compound & space group & lab value & functional & remark & V/N [A^3/atom] \\
\hline
cubic tin tantalum oxide Sn$_{2}$Ta$_{2}$O$_{7}$ & Fd$\bar{3}$m & volume = 13.04 Å³/atom (diffraction) & LDA & - & 13.2 \\
cubic lithium oxide Li$_{2}$O & Fm$\bar{3}$m & volume = 8.23 Å³/atom (diffraction) & AM05 & - & 8.1 \\
Ir & - & volume = 14.15 Å³/atom (diffraction) & r2SCAN, at 300 K with vibrations & - & 14.3 \\
ThOTe & P4/nmm & volume = 21.27 Å³/atom (100 K, diffraction) & r²SCAN & it relaxed far from the starting structure & 24.4 \\
berthierite (FeSb$_{2}$S$_{4}$) & - & volume = 21.77 Å³/atom (diffraction) & optB88-vdW & - & 20.4 \\
tetragonal LaCuOTe & P4/nmm & - & PBEsol & - & 19.6 \\
vacancy-ordered double perovskite Cs$_{2}$TeI$_{6}$ & - & - & BEEF-vdW & - & 51.0 \\
B2 ZrIr & - & volume = 18.26 Å³/atom (diffraction) & RPBE & - & 18.4 \\
A15 Nb3Sn & Pm-3n & volume = 18.49 Å³/atom (diffraction) & PBEsol, at 300 K with vibrations, on the crystal relaxed again in that & - & 18.3 \\
V2CAs & P63/mmc & - & r2SCANh & - & 11.6 \\
B2 RhGa & Pm$\bar{3}$m & volume = 13.55 Å³/atom (diffraction) & HSE06+D3 & - & 13.0 \\
Be4Si2O7(OH)2 & Cmc21 & volume = 8.94 Å³/atom (diffraction) & rVV10 & - & 9.1 \\
Er2CdS4 & Fd-3m & volume = 24.42 Å³/atom (diffraction) & rev-vdW-DF2 & - & 24.6 \\
sulvanite Cu3NbSe4 & P-43m & - & PBEsol & - & 21.9 \\
orthorhombic chromium carbide Cr$_{7}$C$_{3}$ & Pnma & volume = 9.63 Å³/atom (diffraction) & MS2 & - & 9.2 \\
dreyerite (BiVO$_{4}$) & - & volume = 14.63 Å³/atom (diffraction) & LAK & - & 14.7 \\
B2 CuZn & - & volume = 12.77 Å³/atom (diffraction) & SCAN & - & 12.2 \\
rock-salt SrS & Fm-3m & volume = 27.26 Å³/atom (diffraction) & r2SCAN-L & - & 27.2 \\
tetragonal BaCuSeF & P4/nmm & - & BEEF-vdW & - & 21.5 \\
monoclinic Rb$_{3}$Nb$_{2}$AsSe$_{11}$ & Cc & volume = 29.12 Å³/atom (diffraction) & r²SCAN & - & 30.5 \\
orthorhombic Ta$_{3}$N$_{5}$ & - & volume = 12.82 Å³/atom (diffraction) & OFR2 & - & 12.8 \\
hexagonal barium manganese oxide BaMnO$_{3}$ & P6$_{3}$mc & BaMnO3 (P63/mmc): volume = 13.03 Å³/atom (diffraction) & vdW-DF2 & - & 14.6 \\
monoclinic Bi$_{2}$O$_{3}$ & - & volume = 16.51 Å³/atom (diffraction) & PBE & - & 17.3 \\
orthorhombic cesium chromium oxide Cs$_{2}$CrO$_{4}$ & Pnma & volume = 20.71 Å³/atom (diffraction) & LDA & - & 19.2 \\
K2Si4O9 & P63/m & volume = 12.00 Å³/atom (diffraction) & BLYP & - & 12.8 \\
cubic Mg$_{2}$Si & - & volume = 21.22 Å³/atom (diffraction) & PBEsol & - & 21.1 \\
C15 LaRu2 & Fd-3m & volume = 19.10 Å³/atom (diffraction) & r2SCANh & - & 19.1 \\
orthorhombic cesium dysprosium cadmium selenide CsDyCdSe$_{3}$ & Cmcm & volume = 31.00 Å³/atom (153 K, diffraction) & PBEsol & - & 30.5 \\
Re2P & Pnma & volume = 13.62 Å³/atom (diffraction) & PBE+D3 & - & 13.5 \\
AlB2-type CrB$_{2}$ & P6/mmm & volume = 7.82 Å³/atom (diffraction) & revPBE+D3 & - & 7.4 \\
paramelaconite (Cu$_{4}$O$_{3}$) & - & volume = 12.09 Å³/atom (diffraction) & revPBE+D3 & - & 11.9 \\
monoclinic K$_{2}$Si$_{2}$O$_{5}$ & Cc & volume = 15.15 Å³/atom (150 K, diffraction) & r2SCAN+D4 & - & 15.1 \\